Crystal, Symmetry, Case, measured, Theory, Remark, Theoretical bandgap energy [eV]
Ca₃SiO₅ (C3S), I4/mcm, -, -, GGA-PBEsol, -, 4.07
Tl₂HfCl₄Br₂, C2/m, -, -, TASK, -, 4.75
C₆H₁₄AgN₄O₁₂, P1̄, "biaxially strained by +2% in the (001) plane, cell otherwise fixed", -, r2SCAN meta-GGA, -, 0.00
Zr2N2Te, P63/mmc, -, -, BLYP, -, 0.00
La₂AsN, P4/mmm, +2.4% axial strain along [110] at fixed cross-section, -, HSEsol, doubtful: the gap is so narrow that the bands may be crossed or inverted, 0.12
PbSnO₃ (lead metastannate), C2/m, at p = 6 GPa, "PbSnO3 (Fd-3m) at ambient pressure: band gap 2.8 eV (powder, UV-vis diffuse reflectance)", HSE06 hybrid DFT, -, 2.84
AgAs₂BiSe₆, -, freestanding sheet, -, HSE06@PBE, -, 1.58
BeSiSb2, Fdd2, -, -, r2SCANh, -, 1.04
Ba3MgTa2O9, P-3m1, at 3 GPa, -, HISS, -, 5.76
LaZn₄Ga₂, Cmmm, at p = 20 GPa, -, HSE06 hybrid DFT, -, 0.00
C₈H₄N₂S₂, P2₁/c, at p = 4.5 GPa, -, HSE06+D3, -, 3.48
Sc9In2GaN3, P-3m1, on the lattice of Ti9In2GaN3, -, GGA-PBEsol, -, 0.00
Pb₂Mg₂SSe₃, P4mm, -, -, DFT-LDA, -, 0.79
Y₂Pt, Pnma, under biaxial strain of -2% in the (100) plane, -, GGA-PBEsol, -, 0.00
Sc₃In₂N₅, Immm, -, -, HSE03, -, 1.87
ThCr2Si2-type BaRu₂As₂, -, -, "band gap 0 eV (metallic, no gap)", r2SCAN meta-GGA, -, 0.00
GaNbO4, Cmmm, -, -, DD-RSH-CAM, -, 4.20
MgNb2B6, P6/mmm, -, -, GGA-PBEsol, -, 0.00
Fe₂P₂O₇ (iron(II) diphosphate), C2/m, "ε_[010] = +0.5%, uniaxial", -, TASK, doubtful: this method may have relaxed the cell to another structure than the given one, 0.67
BaCdAsF, P4/nmm, +1.5% axial strain along [001] at fixed cross-section, -, GW (G0W0 from HSE06), -, 2.00
SnSiSSe₃, P2₁/m, at the lattice parameters of SnGeSSe₃, -, HSE06+D3, -, 1.41
LaLiCdAs₂, P3m1, -, -, r2SCAN0, -, 2.15
NbAgCu₄, F4̄3m, -, -, HISS, -, 0.00
CdBr₂ (cadmium dibromide), I4̄2d, -, CdBr2 (R-3m): band gap 4.5 eV, DD-r2SCANH, -, 5.04
KAcFeH6, P3m1, -, -, HSE06 hybrid DFT, -, 3.43
Fe₂Co₇Pt₃, Cm, at the lattice parameters of Fe₂Co₇Ni₃, -, HSE06 hybrid DFT, -, 0.00
Ba₆Ni₅O₁₅, R32, -, -, GGA-PBEsol, doubtful: the gap is so narrow that the bands may be crossed or inverted, 0.07
Zr₃Si₂GeN₈, Cm, at p = 10 GPa, -, DD-r2SCANH, -, 1.66
Sr₃Pb₅O₈, Cm, -, -, HSE06 hybrid DFT, -, 2.60
Ba₄RhAu, C2/m, -, -, HSE06 hybrid DFT, -, 0.00
Y3Te2Se2, C2/m, -, -, DFT-LDA, -, 0.00
rock-salt yttrium monoantimonide, Fm3̄m, at the lattice parameters of USb, -, r2SCAN meta-GGA, -, 0.00